Within DFT-HSE06, In2Ga2AlSb5 (space group C2221) is found to have a volume of 31.3 Å3/atom.
Within DFT (LDA), MnGaAl2 (space group I4/mmm) is found to have a bulk modulus of 134 GPa.
Within GW (G0W0 from HSE06), GaAl3P4 (space group Amm2) is found to have a calculated electronic band gap of 2.58 eV.
As measured, C23H25NO4 (P-1) has a volume of 9.66 Å³/atom (173 K, diffraction). C23H25NO4 (space group P-1) was studied in rVV10 (remark: doubtful: the cell isn't fully relaxed), where its volume equals 9.2 Å3/atom.